{"compound": "AgAuTe2", "space_group": "Immm", "method": "r²SCAN+rVV10", "crystal density [g/cm³]": 8.81}
{"compound": "C5H6ClCrNO3", "space_group": "Cc", "method": "r²SCAN+rVV10", "conduction-band density-of-states effective mass [m_e]": 18, "Nc at 300 K [cm⁻³]": 1.9e+21, "ΔE to next CB [eV]": 0.00, "effective mass of holes [m_e]": 24, "DOS effective mass m*_DOS (holes) [m_e]": 20, "valence-band effective DOS at 300 K [cm⁻³]": 2.2e+21}
{"compound": "Mg12AgIn3", "space_group": "P4/mmm", "method": "r2SCAN", "4d orbital population per Ag atom (occupied states)": 9.9, "mean energy of the filled silver 4d states measured from the Fermi level [eV]": -5.23, "5s orbital population per In atom (occupied states)": 1.7, "mean energy of the filled indium 5s states measured from the Fermi level [eV]": -5.60, "5p orbital population per In atom (occupied states)": 3.6, "mean energy of the filled indium 5p states measured from the Fermi level [eV]": -2.50}
{"compound": "Sc4Pd2CuGa", "space_group": "R-3m", "method": "r2SCAN", "heat of formation [eV/atom]": -0.7}
{"compound": "Tl2Zr(PO4)2", "space_group": "P-3", "method": "r2SCAN", "average volume per atom [Å^3/atom]": 17}
{"compound": "Pd5Pt5Al2", "space_group": "C2/m", "method": "r2SCAN", "⟨V_Bader⟩(Pd) [Å³]": 15.2, "⟨V_Bader⟩(Pt) [Å³]": 18.2, "⟨V_Bader⟩(Al) [Å³]": 5.2}
{"compound": "Rb2As3", "space_group": "Fmmm", "method": "r²SCAN+rVV10", "calculated min. direct gap [eV]": 0.64}
{"compound": "PbCd2HfO6", "space_group": "R3", "method": "r²SCAN shifted to the HSE06 gap", "direct absorption onset at α = 1 μm⁻¹ [eV]": 3.26, "calculated offset of the absorption onset above the band gap [eV]": 0.48, "direct absorption onset at α = 10 μm⁻¹ [eV]": 3.82, "coefficient of direct absorption for 589 nm light [per μm]": 0.00, "ideal solar cell efficiency η (thickness L = 0.5 μm, direct absorption) [%]": 3.1}
{"compound": "BaLuCuFeO5", "space_group": "P4mm", "lab value": "volume = 12.58 Å³/atom (diffraction)", "method": "r²SCAN+U", "average volume per atom [Å^3/atom]": 13}
{"compound": "CoSnAs", "space_group": "P21/c", "method": "HSE06", "calculated E_gap [eV]": 0.0}
{"compound": "LaRuGeSi2", "space_group": "I4mm", "method": "r2SCAN", "average volume per atom [Å^3/atom]": 19}
{"compound": "ScZr2Ga9", "space_group": "P4/mmm", "method": "r2SCAN", "ωp [eV]": 6.33, "RMS Fermi velocity [×10⁵ m/s]": 9.27, "interconnect figure of merit ρλ [×10⁻¹⁶ Ω m²]": 12.3, "minimum plasma energy ħω_p [eV]": 6.32, "ωp,max [eV]": 6.33, "product of resistivity and electron mean free path along the most favourable axis [×10⁻¹⁶ Ω m²]": 12.2}
{"compound": "MnAu4In", "space_group": "P4/mmm", "method": "r2SCAN", "N(EF) including spin-orbit coupling [per eV per atom]": 0.29}
{"compound": "Li2EuGeSe4", "space_group": "I-42m", "method": "r2SCAN", "K0 [GPa]": 38}
{"compound": "Y6RuIr5", "space_group": "Immm", "system": "99Ru Mössbauer spectrum", "method": "r2SCAN", "isomer shift at Ru nuclei with respect to a metallic Ru absorber [mm/s]": -0.29, "Ru quadrupole coupling constant [mm/s]": -0.07, "Vzz at the Ru nucleus [×10²¹ V/m²]": -0.89, "(Vxx − Vyy)/Vzz at the Ru site": 0.21}
{"compound": "MgRh4Ga3", "space_group": "Pmmm", "method": "r2SCAN", "ρλ along the worst axis [×10⁻¹⁶ Ω m²]": 25.4}